Crystal, Space group, Case, Method, Remark, Result, measured
IrRh2Ga3, "P4/mmm, no. 123", -, r²SCAN, -, E_f -0.6 eV/atom, -
Sc3InYN5, "R3m, no. 160", -, PET-OMAD-S (machine-learned potential), without LO-TO splitting, ω_max(Γ) 628 1/cm, -
Rb2MgSiSe4, "I-42m, no. 121", -, MACE-MPA-0 (machine-learned potential), -, frequency of the lowest Γ-point optical mode (negative values denote imaginary frequencies) 14.15 1/cm, -
CaAg5Mg, I-4m2, -, PET-OMAD-S (machine-learned potential), without LO-TO splitting, ω_max(Γ) 290 1/cm, -
anatase TiO2, I41/amd, +1.5% uniaxial strain along [100], DD-PBE0, -, calculated lowest direct bandgap 3.883 eV, "unstrained TiO2 (anatase, I41/amd): smallest direct gap 3.5 eV"
Ba3SrCu2O4Se2, "I4mm, no. 107", -, PBEsol+DMFT, -, largest screened d-shell local moment in the paramagnetic phase 0.016 μ_B; maximum equal-time d-shell moment 0.321 μ_B; ratio of the quasiparticle effective mass to the band mass 1.001, -
CuO, "Pca2_1, no. 29", at the lattice parameters of SnO, r2SCAN+rVV10, -, total magnetic moment per atom 0.4 μB per atom, -
MgZnGe2As4, "Pc, no. 7", -, M06-SX, -, calculated lowest direct bandgap 1.399 eV, -
Mn4ZnGa3Ge4, "Amm2, no. 38", -, PBEsol, -, mixing energy relative to MnGaGe and MnZnGe in the I4/mmm structure -8.943 meV atom⁻¹; VRH Poisson's ratio 0.268; aggregate compressional wave velocity VP 5.515 km/s; polycrystalline transverse sound velocity 3.106 km/s; Debye characteristic temperature from elastic data 423.1 K, -
RbTlAu2I4, "I222, no. 23", -, TASK, -, effective mass of electrons 2.28 m0, -
Ti4W, R-3m, -, PBEsol, -, cell volume per atom 16 A^3/atom, -
wurtzite SiGe, "P6_3mc, no. 186", +3.6% [11-20]/[0001] shear strain, HSE06, -, calculated lowest direct bandgap 1.000 eV; strain energy per atom 4.399 meV atom⁻¹; shear component of the stress tensor 1.831 GPa, -
BaCaMg2Au4Sn2, "C222, no. 21", -, PET-MAD-S 1.6 (machine-learned potential), -, E_f -0.7 eV/atom, -
SrSbS2Cl, "C2/m, no. 12", -, PBEsol, -, bulk modulus K 27 GPa, -
Ta4ZrVN6, "P-6, no. 174", -, r²SCAN, -, bulk resistivity at room temperature 25 μΩ cm, -
AcScTeO6, "P312, no. 149", -, PBEsol+D3(BJ), -, bulk modulus K 129 GPa, -
Be4ZnSe5, I-4m2, -, HSE06, -, calculated band gap 3.4 eV, -
LiCdAlTe3, Cm, -, HSE06, -, cell volume per atom 32 A^3/atom, -
TiNbTaN3, "Cm, no. 8", -, BLYP, -, DOS within ~0.2 eV of EF 0.527 states/eV per atom, -
NbWSi, "Pnma, no. 62", at the lattice parameters of HfWSi, PBEsol, -, frequency of the lowest Γ-point optical mode (negative values denote imaginary frequencies) 83.72 1/cm, -
Cu2HgBr2ClI, "P1, no. 1", -, GFN1-xTB (tight binding), -, cell volume per atom 29 A^3/atom, -
Zr3AlC2N2, "P3m1, no. 156", -, PBEsol, without LO-TO splitting, ω_max(Γ) 694 1/cm, -
ScAsS4, "P-1, no. 2", -, vdW-DF3-opt1, -, cell volume per atom 22 A^3/atom, -
Cs2NaTa3O9, P-3m1, -, r2SCAN-L, -, cell volume per atom 13 A^3/atom, -
Au, Fm-3m, -, HSE12s, -, DOS within ~0.2 eV of EF 0.230 states/eV per atom; mean carrier speed at the Fermi energy 16.72 10⁵ m/s, -
CaAu2Ga3, "P6/mmm, no. 191", -, r2SCAN+SOC, -, DOS within ~0.2 eV of EF 0.280 states/eV per atom, -
NaBiTi2O6, "Pmm2, no. 25", -, SevenNet-l3i5 (machine-learned potential), -, frequency of the lowest Γ-point optical mode (negative values denote imaginary frequencies) 75.00 1/cm, -
SrPtP, P-6m2, -, AM05, -, DOS within ~0.2 eV of EF 0.416 states/eV per atom; mean carrier speed at the Fermi energy 6.693 10⁵ m/s, -
MgPb3S4, "C2/m, no. 12", -, PBEsol, -, effective mass of electrons 0.24 m0, -
NaCl-type HgS, -, -, PBEsol, without LO-TO splitting, ω_max(Γ) 145 1/cm, "HgS (cinnabar, P3121): highest zone-centre phonon 347.6 cm⁻¹ (powder, Raman spectroscopy)"
MgCd3O4, "P-43m, no. 215", -1.5% axial strain in the [110] direction, MACE-MPA-0+D3(BJ) (machine-learned potential), -, strain energy per atom 0.679 meV atom⁻¹; uniaxial stress (tension positive) -0.962 GPa, -
Hg2Zn3STe4, R3m, -, HISS, -, calculated lowest direct bandgap 0.821 eV; mh* (harmonic average over directions) 0.201 m0, -